Calculated properties

CoZrScSi₂ [No. 12], neutral Co_{Zr} defect, 30-atom supercell by HISS => density of states N(E) averaged over approximately EF ± 0.4 eV 0.295 states/eV per atom, near-EF spin polarization 11.41 %, net spin magnetization integrated over the cell 8.421 μB, largest local spin magnetic moment μ_spin 2.003 μB
Tl5F3Br2 [C2/m] by PET-MAD-S 1.6 (machine-learned potential) => volume 28.8 A^3/atom
TlNi3O6 [C2/m] by PBEsol => volume 13.0 A^3/atom
In₂Rb₂As₂O [No. 12], (010) surface plane, slab thickness = 10.7 Å by HSE06 => conduction band minimum below the vacuum level 2.93 eV
RuIr2Cu2Al4 [I-4m2], (100) surface, 8.1 Å film by HSE06 => work function Φ 3.94 eV
PtCa₆O₈ [No. 225], neutral Oᵢ defect, 30-atom supercell by PBEsol => threshold energy for strong absorption (10 per micrometer) 3.143 eV, reflectance at 589 nm 15.16 %, 589 nm refractive index 2.275, extinction coefficient κ (λ = 589 nm) 0.026, 193 nm refractive index 1.399, extinction coefficient κ (λ = 193 nm) 0.877
TaSn4S5Se5 [Cm] by r2SCAN+D3(BJ) => formation energy per atom -0.60 eV per atom
YbZnSn [P63mc] by r2SCAN+rVV10 => volume 22.3 A^3/atom; vs experiment: volume = 23.32 Å³/atom (diffraction)
Bi₆As₂SbS₁₁ [No. 1], short dopant–dopant distance by PBE0-1/3 (remark: doubtful: the cells may differ in a second way, such as a distortion that only some of them made, so their differences needn't come from the stated change) => calculated largest Eg near the Fermi energy 1.835 eV, calculated electronic gap between occupied and empty levels 1.835 eV
D019 PtCo₃, (0001) surface plane, slab thickness = 8.2 Å by PBEsol => surface energy γ 2.35 J m⁻²
Y2Pd5Ag [I4/mmm], neutral Y-on-Pd antisite (next to 8 Pd and 4 Y), 32-atom cell, from the pure elements by PET-OMat-S (machine-learned potential) => E_f 1.16 eV
Al₂B₂P₃As [No. 156], (11-20) surface plane, slab thickness = 3.5 Å by PBEsol+D3 => calculated Eg 1.19 eV
Al₆Au₂Ba₂Si₃ [No. 107], neutral V_{Si} defect (site 2 of 3), 26-atom supercell by vdW-DF2 => density of states N(E) averaged over approximately EF ± 0.4 eV 0.295 states/eV per atom
Ru₂YCP [No. 15], La_{Y} defect, 1 in every 6 substituted by AM05 (remark: doubtful: it includes the strain energy of another functional's geometry) => ΔE_sub 0.41 eV
Al₂ScYN₄ [No. 160] by HSE06 => volume 10.5 A^3/atom
Cu₂GeS₂Se [No. 44], (010) surface plane, slab thickness = 16.8 Å by LDA (remark: doubtful: it includes the strain energy of another functional's geometry) => surface energy γ 0.64 J m⁻²
PdPt₂Y [No. 123] by r2SCAN => length of lattice vector a 4.064 Å, c-axis lattice parameter 4.161 Å
CuAuPtTi [No. 119], (100) surface plane, slab thickness = 9.7 Å by PBEsol => surface energy γ 2.06 J m⁻²
Be8Se5O3 [Cm] by TASK => threshold energy for strong absorption (10 per micrometer) 5.330 eV, reflectance at 589 nm 14.38 %, 589 nm refractive index 2.222, extinction coefficient κ (λ = 589 nm) 0.000, 193 nm refractive index 3.094, extinction coefficient κ (λ = 193 nm) 0.582
ordered Sn₀.₅Ge₀.₂₅Si₀.₂₅ [No. 122], (110) surface plane, d_slab = 6.4 Å, hydrogen termination by r2SCAN+rVV10+SOC => IP 4.75 eV
Ga₂La₃Ge₄ [No. 12] by PBEsol => density of states N(E) averaged over approximately EF ± 0.2 eV 0.457 states/eV per atom, GH 29.83 GPa, Young's modulus E in the Hill approximation 78.46 GPa, Poisson's ratio (Voigt–Reuss–Hill average) 0.315, longitudinal sound velocity vl (polycrystalline) 4.023 km s⁻¹, transverse sound velocity vt of the polycrystalline aggregate 2.090 km s⁻¹
PdCo₄ [No. 166], (11-20) surface plane, slab thickness = 8.9 Å by r2SCAN => calculated Eg 0.00 eV
Nb3TeCl7 [P-3m1], sheet, 1 layer by rVV10 (remark: doubtful) => IP 5.56 eV
Sc₂Sr₂BaO₆ [No. 139], neutral Sc_{Sr} defect, 33-atom supercell, referenced to the pure elements by MACE-MPA-0 (machine-learned potential) => E_f -0.12 eV